Calculated properties

D019 Co3Pt (P63/mmc) by DFT-r2SCAN → B<sub>0</sub> 229 GPa
LiAg4 (I4/mmm) by DFT-r2SCAN → B<sub>0</sub> 67 GPa
LiMgCuGa (F-43m) by DFT-r2SCAN → B<sub>0</sub> 57 GPa
Zr<sub>3</sub>MgO (Cmcm) by DFT-r2SCAN → B<sub>0</sub> 109 GPa
FeInGa2 (P21/c) by r2SCAN+rVV10 → B<sub>0</sub> 109 GPa
PbAs (P6<sub>3</sub>/mmc) by DFT (LDA) → B<sub>0</sub> 64 GPa
PbPa<sub>2</sub>C (P-3m1) by DFT-r2SCAN → B<sub>0</sub> 91 GPa
β-WB by DFT-r2SCAN → B<sub>0</sub> 361 GPa; vs expt.: WB (I41/amd): bulk modulus = 381 GPa (powder, radial X-ray diffraction in a diamond anvil cell to 36 GPa)
Mo<sub>2</sub>HfO<sub>5</sub> (Cmcm) by r2SCAN+U → B<sub>0</sub> 162 GPa
HfYONTe (P-3m1) by DFT-r2SCAN → B<sub>0</sub> 126 GPa
Ru<sub>2</sub>TiSc (Fm-3m) by DFT-PBEsol → B<sub>0</sub> 196 GPa
Be<sub>4</sub>Au<sub>3</sub>Pd (R3) by DFT-r2SCAN → B<sub>0</sub> 161 GPa
CdTiN2 (Pna21) by DFT-r2SCAN → B<sub>0</sub> 150 GPa
Zn2PN3 (Cmc21) by DFT-r2SCAN → B<sub>0</sub> 195 GPa
ordered Mg<sub>0.5</sub>Cd<sub>0.5</sub>P<sub>2</sub> (F222) by r2SCAN+rVV10 → B<sub>0</sub> 54 GPa
Ga<sub>2</sub>Zn<sub>2</sub>O<sub>5</sub> (Imm2) by DFT-r2SCAN → B<sub>0</sub> 87 GPa
Zn<sub>5</sub>O<sub>4</sub>S (P6<sub>3</sub>/mmc) by DFT-r2SCAN → B<sub>0</sub> 162 GPa
Lu3MgAs3Te (I-43m) by DFT-r2SCAN → B<sub>0</sub> 74 GPa
Mg3N (R-3c) by DFT-PBEsol → B<sub>0</sub> 45 GPa
CdPd<sub>2</sub>Ca (I4/mmm) by DFT-r2SCAN → B<sub>0</sub> 90 GPa
Cs8ZnIn10 (P4/nnc) by DFT-r2SCAN → B<sub>0</sub> 11 GPa
NiLi<sub>2</sub>Si (F-43m) by DFT-r2SCAN → B<sub>0</sub> 90 GPa
RbTiO<sub>10</sub>N<sub>3</sub> (P2<sub>1</sub>) by r2SCAN+rVV10 → B<sub>0</sub> 19 GPa
Li2RhH3 (Cmmm) by DFT-r2SCAN → B<sub>0</sub> 90 GPa
MoLi<sub>2</sub>SiN<sub>4</sub> (I-4) by DFT-r2SCAN → B<sub>0</sub> 95 GPa
Er<sub>2</sub>O<sub>2</sub>S (P-3m1) by DFT-r2SCAN → B<sub>0</sub> 137 GPa
L10 CoPt (P4/mmm) by DFT-r2SCAN → B<sub>0</sub> 230 GPa
IrW<sub>4</sub>C<sub>3</sub> (P-6m2) by DFT-r2SCAN → B<sub>0</sub> 380 GPa
MgWMoN4 (R3m) by DFT-r2SCAN → B<sub>0</sub> 300 GPa
Ra2BaNiO4 (P4/nmm) by r2SCAN+U → B<sub>0</sub> 79 GPa
ScC (R-3c) by DFT-PBEsol → B<sub>0</sub> 148 GPa
hexagonal GaS by r2SCAN+D4 → B<sub>0</sub> 34 GPa; vs expt.: bulk modulus = 37 GPa